Measurements on unstrained InRh (Pm-3m) find a volume of 16.32 Å³/atom (diffraction). SevenNet-l3i5 (machine-learned potential) predicts that CsCl-type InRh (+1% strain applied along the [111] axis) has a volume of 17 Å³/atom. rMS-RPBEl gives BiNbTaO<sub>7</sub>F (#38) a volume of 13 Å³/atom.